Computed values

r2SCAN+D3(BJ) run on Na2TeI6 (space group R-3) finished: elastic tensor component C44 = 5.95 GPa, ν (Hill average) = 0.262
HSE06 hybrid DFT run on Al2SnTe (space group I-42d) finished: elastic tensor component C44 = 32.90 GPa, ν (Hill average) = 0.262, polycrystalline longitudinal sound velocity = 4.459 km s⁻¹, transverse wave speed c_T in a polycrystalline solid = 2.532 km s⁻¹, Debye temperature Θ_D from the average sound velocity = 269.0 K
SevenNet-l3i5 (machine-learned potential) run on niobium tantalum germanide (Nb5TaGe4) (space group P4/m) finished: elastic tensor component C44 = 90.84 GPa, highest Γ-point phonon frequency of the simulation cell = 265.2 cm^-1, ν (Hill average) = 0.305, polycrystalline longitudinal sound velocity = 5.332 km s⁻¹, transverse wave speed c_T in a polycrystalline solid = 2.823 km s⁻¹, Debye temperature Θ_D from the average sound velocity = 365.3 K
MACE-MPA-0 (machine-learned potential) run on BaHfAs2O8 (space group P-3) finished: elastic tensor component C44 = 19.60 GPa, ν (Hill average) = 0.266
MACE-MPA-0 (machine-learned potential) run on intermetallic Zr3Co2PtAl3 (space group P-62m) finished: elastic tensor component C44 = 75.52 GPa, ν (Hill average) = 0.348, polycrystalline longitudinal sound velocity = 5.286 km s⁻¹, transverse wave speed c_T in a polycrystalline solid = 2.555 km s⁻¹, Debye temperature Θ_D from the average sound velocity = 335.6 K
HSE06 hybrid DFT run on Ga2SiS (space group I-42d) finished: elastic tensor component C44 = 50.50 GPa, ν (Hill average) = 0.265, polycrystalline longitudinal sound velocity = 5.738 km s⁻¹, transverse wave speed c_T in a polycrystalline solid = 3.245 km s⁻¹, Debye temperature Θ_D from the average sound velocity = 385.4 K
PET-OMat-S (machine-learned potential) run on Ni2ZnAl2 (space group P4/mbm) finished: elastic tensor component C44 = 89.21 GPa, ν (Hill average) = 0.294
MACE-MPA-0+D3(BJ) (machine-learned potential) run on AsSeCl (space group P3m1) finished: elastic tensor component C44 = 2.65 GPa, ν (Hill average) = 0.303
SevenNet-0 (machine-learned potential) run on intermetallic TaPtNiCu (space group I-4m2) finished: elastic tensor component C44 = 43.94 GPa, ν (Hill average) = 0.416, polycrystalline longitudinal sound velocity = 3.977 km s⁻¹, transverse wave speed c_T in a polycrystalline solid = 1.504 km s⁻¹, Debye temperature Θ_D from the average sound velocity = 211.0 K
HSE06+D3 run on SbH4I (space group P4/nmm) (remark: doubtful: the differences between the cells may be largely numerical noise or rounding) finished: elastic tensor component C44 = 9.77 GPa
EAM (force field) run on intermetallic Fe3Co (space group P4/nmm) finished: elastic tensor component C44 = 123.3 GPa, ν (Hill average) = 0.317, polycrystalline longitudinal sound velocity = 5.845 km s⁻¹, transverse wave speed c_T in a polycrystalline solid = 3.028 km s⁻¹, Debye temperature Θ_D from the average sound velocity = 446.6 K
SevenNet-l3i5 (machine-learned potential) run on intermetallic NbMoSn4 (space group I4/mcm) finished: elastic tensor component C44 = 12.14 GPa, ν (Hill average) = 0.384
PET-OMat-S (machine-learned potential) run on SnSi6C7 (space group R3) finished: elastic tensor component C44 = 144.2 GPa, ν (Hill average) = 0.171, Vickers hardness (empirical model) = 24.39 GPa
DFT (PBEsol) run on Fe3Sn (space group Fm-3m) finished: elastic tensor component C44 = 114.7 GPa, maximum atom-resolved spin moment = 2.555 μB, ν (Hill average) = 0.367 [measured: Fe3Sn (P63/mmc): ordered moment 2.27 μB (single crystal, for Fe, 2 K, SQUID saturation magnetisation per Fe)]
SevenNet-l3i5 (machine-learned potential) run on Ti4SiC2As (space group P-6m2) finished: elastic tensor component C44 = 77.95 GPa, ν (Hill average) = 0.281, polycrystalline longitudinal sound velocity = 6.821 km s⁻¹, transverse wave speed c_T in a polycrystalline solid = 3.762 km s⁻¹, Debye temperature Θ_D from the average sound velocity = 529.0 K
MACE-MPA-0 (machine-learned potential) run on intermetallic Zr3Ti2Ag (space group P4/mmm) finished: elastic tensor component C44 = 55.49 GPa, ν (Hill average) = 0.360, polycrystalline longitudinal sound velocity = 4.676 km s⁻¹, transverse wave speed c_T in a polycrystalline solid = 2.188 km s⁻¹, Debye temperature Θ_D from the average sound velocity = 268.8 K
DFT (PBEsol) run on RuTlF6 (space group R-3m) finished: elastic tensor component C44 = 4.78 GPa, maximum atom-resolved spin moment = 2.069 μB, ν (Hill average) = 0.326, polycrystalline longitudinal sound velocity = 2.273 km s⁻¹, transverse wave speed c_T in a polycrystalline solid = 1.156 km s⁻¹, Debye temperature Θ_D from the average sound velocity = 153.2 K
SevenNet-0 (machine-learned potential) run on intermetallic TiTaW (space group P3m1) finished: elastic tensor component C44 = 25.72 GPa, ν (Hill average) = 0.433, polycrystalline longitudinal sound velocity = 4.201 km s⁻¹, transverse wave speed c_T in a polycrystalline solid = 1.447 km s⁻¹, Debye temperature Θ_D from the average sound velocity = 190.5 K
PET-OMat-S (machine-learned potential) run on Ta2WCu (space group P4/mmm) finished: elastic tensor component C44 = 80.37 GPa, ν (Hill average) = 0.328, polycrystalline longitudinal sound velocity = 4.415 km s⁻¹, transverse wave speed c_T in a polycrystalline solid = 2.235 km s⁻¹, Debye temperature Θ_D from the average sound velocity = 294.8 K
PET-OMat-S (machine-learned potential) run on intermetallic Sc2Rh3Ga (space group P-3m1) finished: elastic tensor component C44 = 63.67 GPa, ν (Hill average) = 0.306, polycrystalline longitudinal sound velocity = 5.338 km s⁻¹, transverse wave speed c_T in a polycrystalline solid = 2.824 km s⁻¹, Debye temperature Θ_D from the average sound velocity = 374.8 K
PET-OMAD-S (machine-learned potential) run on intermetallic MgAg3In3 (space group R-3) finished: elastic tensor component C44 = 26.34 GPa, ν (Hill average) = 0.310, polycrystalline longitudinal sound velocity = 3.561 km s⁻¹, transverse wave speed c_T in a polycrystalline solid = 1.869 km s⁻¹, Debye temperature Θ_D from the average sound velocity = 223.3 K
PET-OMat-S (machine-learned potential) run on intermetallic Zr2ZnIn (space group I4/mmm) finished: elastic tensor component C44 = 79.52 GPa, ν (Hill average) = 0.331, polycrystalline longitudinal sound velocity = 4.328 km s⁻¹, transverse wave speed c_T in a polycrystalline solid = 2.173 km s⁻¹, Debye temperature Θ_D from the average sound velocity = 265.4 K
DFT (PBEsol) run on cadmium gallium bismuth sulfide (CdGa4Bi4S) (space group R3m) finished: elastic tensor component C44 = 18.46 GPa, ν (Hill average) = 0.285, polycrystalline longitudinal sound velocity = 3.250 km s⁻¹, transverse wave speed c_T in a polycrystalline solid = 1.781 km s⁻¹, Debye temperature Θ_D from the average sound velocity = 189.6 K
PET-OMat-S (machine-learned potential) run on intermetallic TiPt2Al (space group P4/mmm) finished: elastic tensor component C44 = 104.7 GPa, ν (Hill average) = 0.344, polycrystalline longitudinal sound velocity = 4.506 km s⁻¹, transverse wave speed c_T in a polycrystalline solid = 2.198 km s⁻¹, Debye temperature Θ_D from the average sound velocity = 297.8 K
PET-OMat-S (machine-learned potential) run on Ba2Au5SbAs2 (space group P-4m2) finished: elastic tensor component C44 = 13.74 GPa, highest Γ-point phonon frequency of the simulation cell = 151.9 cm^-1, ν (Hill average) = 0.410, polycrystalline longitudinal sound velocity = 2.741 km s⁻¹, transverse wave speed c_T in a polycrystalline solid = 1.068 km s⁻¹, Debye temperature Θ_D from the average sound velocity = 121.6 K
SevenNet-l3i5 (machine-learned potential) run on RbZn2BO3Cl2 (space group R32) finished: elastic tensor component C44 = 6.79 GPa, ν (Hill average) = 0.311
MACE-MPA-0 (machine-learned potential) run on dinickel silicide (space group P-62m) finished: elastic tensor component C44 = 108.0 GPa, ν (Hill average) = 0.329, polycrystalline longitudinal sound velocity = 6.346 km s⁻¹, transverse wave speed c_T in a polycrystalline solid = 3.205 km s⁻¹, Debye temperature Θ_D from the average sound velocity = 480.9 K
MACE-MPA-0 (machine-learned potential) run on Pt2CuAl (space group I4/mmm) finished: elastic tensor component C44 = 84.07 GPa, ν (Hill average) = 0.345, polycrystalline longitudinal sound velocity = 4.501 km s⁻¹, transverse wave speed c_T in a polycrystalline solid = 2.189 km s⁻¹, Debye temperature Θ_D from the average sound velocity = 303.2 K
MACE-MPA-0 (machine-learned potential) run on intermetallic UPtGa (space group P-62m) finished: elastic tensor component C44 = 60.93 GPa, ν (Hill average) = 0.350
WC run on lanthanum aluminum sulfide (LaAlS3) (space group R-3c) (remark: doubtful: the cell is unstable against strain in DFT) finished: elastic tensor component C44 = 18.94 GPa, ν (Hill average) = 0.365, polycrystalline longitudinal sound velocity = 5.344 km s⁻¹, transverse wave speed c_T in a polycrystalline solid = 2.463 km s⁻¹, Debye temperature Θ_D from the average sound velocity = 302.8 K
PET-OMAD-S (machine-learned potential) run on Hf4MoPd3 (space group P4/mmm) finished: elastic tensor component C44 = 53.76 GPa, ν (Hill average) = 0.404, polycrystalline longitudinal sound velocity = 3.791 km s⁻¹, transverse wave speed c_T in a polycrystalline solid = 1.524 km s⁻¹, Debye temperature Θ_D from the average sound velocity = 197.0 K
PET-OMat-S (machine-learned potential) run on intermetallic MnPd4 (space group I4/m) (remark: not the ground state) finished: elastic tensor component C44 = 72.22 GPa, ν (Hill average) = 0.330, polycrystalline longitudinal sound velocity = 4.233 km s⁻¹, transverse wave speed c_T in a polycrystalline solid = 2.135 km s⁻¹, Debye temperature Θ_D from the average sound velocity = 287.6 K